When intermetallic Pd2AuIn4 (space group C2/m, monoclinic) (+1.5% shear, axes [010] and [001]) is calculated with r²SCAN (remark: doubtful: the k-mesh, or the interpolation on it, may be too coarse; without LO-TO splitting), the top optical phonon is 165 cm-1.

We ran GGA-PBEsol on Ti6SeO5 (space group P-62m) (remark: without LO-TO splitting) and found that its top optical phonon is 489 cm-1.

When scandium dioxide (space group P-1, triclinic) (uniaxially strained by +3% along [001]) is calculated with MACE-MPA-0 (machine-learned potential) (remark: without LO-TO splitting), the top optical phonon is 1002 cm-1.

When In5As4Sb (space group R3m, rhombohedral) (at a pressure of 2 GPa) is calculated with GFN1-xTB (tight binding) (remark: without LO-TO splitting), the top optical phonon is 247 cm-1.

We ran GGA-PBEsol on ZrHfCN (space group I-4m2, tetragonal) (remark: without LO-TO splitting) and found that its top optical phonon is 599 cm-1.

When magnesium yttrium scandium nitride (MgY2ScN) (space group P4/mmm, tetragonal) is calculated with HSE06 (remark: without LO-TO splitting), the top optical phonon is 404 cm-1.

When GeAs2Te4 (space group R-3m, rhombohedral) (uniaxially strained by -1.2% along [1-100]) is calculated with r2SCAN+rVV10 (remark: without LO-TO splitting), the top optical phonon is 202 cm-1.

We ran PET-MAD-S 1.6+D3(BJ) (machine-learned potential) on CaC2-III (space group C2/m) (remark: without LO-TO splitting) and found that its top optical phonon is 1929 cm-1. In the lab, CaC2 (I4/mmm) shows a highest zone-centre phonon of 1860 cm⁻¹ (powder).

We ran SOGGA on Li5PS (space group P4/mmm, tetragonal) (remark: without LO-TO splitting) and found that its top optical phonon is 490 cm-1.

We ran GGA-PBEsol on Mg2AgZn2Hg (space group C2/m) (+0.75% biaxial strain in the (001) plane) (remark: without LO-TO splitting) and found that its top optical phonon is 250 cm-1.

When intermetallic LaPd2Al (space group R-3m, rhombohedral) is calculated with HISS (remark: without LO-TO splitting), the top optical phonon is 275 cm-1.

When BaTiP2 (space group R-3m) (on the lattice of BaZrP2) is calculated with r²SCAN (remark: without LO-TO splitting), the top optical phonon is 276 cm-1.

When intermetallic Mg6IrRh2Cu3 (space group C2/m, monoclinic) (at a pressure of 3 GPa) is calculated with r²SCAN (remark: without LO-TO splitting), the top optical phonon is 351 cm-1.

We ran MACE-MPA-0 (machine-learned potential) on ScInGaN3 (space group P3m1) (remark: without LO-TO splitting) and found that its top optical phonon is 563 cm-1.

We ran GGA-PBEsol on intermetallic La2Ag3Zn (space group Cm, monoclinic) (remark: without LO-TO splitting) and found that its top optical phonon is 166 cm-1.

We ran HSE03 on intermetallic Pd2Ga3 (space group P-3m1, trigonal) (remark: without LO-TO splitting) and found that its top optical phonon is 213 cm-1.

When In4As2NP (space group Cm) (+2% uniaxial strain along [001]) is calculated with r²SCAN (remark: without LO-TO splitting), the top optical phonon is 450 cm-1.

We ran HSE06 on Ta3CrMo2 (space group P4/mmm) (on the lattice of Ta3WMo2) (remark: without LO-TO splitting) and found that its top optical phonon is 260 cm-1.

We ran PET-MAD-S 1.6 (machine-learned potential) on iron monosilicide (space group Pm-3m, cubic) (+1% isotropic strain within the (001) plane) (remark: without LO-TO splitting) and found that its top optical phonon is 335 cm-1. Experiment gives unstrained FeSi (cubic B20, P213) a highest zone-centre phonon of 454 cm⁻¹ (single crystal, 4 K, far-infrared reflectivity).

We ran MACE-MPA-0 (machine-learned potential) on barium silver niobium sulfide (BaAg2NbS4) (space group I222, orthorhombic) (remark: doubtful: it relaxed to a cell whose proportions differ from the given one's by over 8%; without LO-TO splitting) and found that its top optical phonon is 318 cm-1.

When InGa3Te3S (space group P3m1, trigonal) (at a pressure of 0.5 GPa) is calculated with HSE06+D3 (remark: without LO-TO splitting), the top optical phonon is 294 cm-1.

When TiTaNbIr (space group F-43m) (-1% biaxial strain in the (001) plane) is calculated with PET-MAD-S 1.6 (machine-learned potential) (remark: without LO-TO splitting), the top optical phonon is 240 cm-1.

When calcium cadmium silicide (Ca2CdSi) (space group Fm-3m, cubic) is calculated with PET-OMAD-S (machine-learned potential) (remark: without LO-TO splitting), the top optical phonon is 194 cm-1.

We ran MACE-MPA-0 (machine-learned potential) on intermetallic HfFeIrAl (space group F-43m, cubic) (using the HfFeIrIn cell parameters) (remark: without LO-TO splitting) and found that its top optical phonon is 216 cm-1.

We ran GGA-PBEsol on calcium mercury zinc selenide (Ca2HgZnSe4) (space group R3m, rhombohedral) (using the Ca2HgZnS4 cell parameters) (remark: without LO-TO splitting) and found that its top optical phonon is 312 cm-1.

We ran BEEF-vdW on Ga4NAs2Sb (space group I-4, tetragonal) (remark: without LO-TO splitting) and found that its top optical phonon is 468 cm-1.

When CaGaAlSe2S2 (space group P2_1, monoclinic) (+1.6% isotropic strain within the (010) plane) is calculated with GGA-PBEsol (remark: without LO-TO splitting), the top optical phonon is 437 cm-1.

When 1T-niobium ditelluride is calculated with optB88-vdW (remark: without LO-TO splitting), the top optical phonon is 244 cm-1. Experimentally, NbTe2 (monoclinic distorted 1T, C2/m) has a highest zone-centre phonon of 254.1 cm⁻¹ (Raman spectroscopy).

When intermetallic TiRu3 (space group P6_3/mmc, hexagonal) is calculated with r²SCAN (remark: without LO-TO splitting), the top optical phonon is 244 cm-1.

We ran HSE06 on manganese aluminum (space group P4/mmm, tetragonal) (remark: doubtful; without LO-TO splitting) and found that its top optical phonon is 282 cm-1.

We ran HSE06 on Mo3Rh2Ni (space group P-6m2) (remark: without LO-TO splitting) and found that its top optical phonon is 248 cm-1.

We ran r2SCAN+D3(BJ) on molybdenum tungsten selenide (MoWSe4) (space group P-6m2, hexagonal) (remark: without LO-TO splitting) and found that its top optical phonon is 356 cm-1.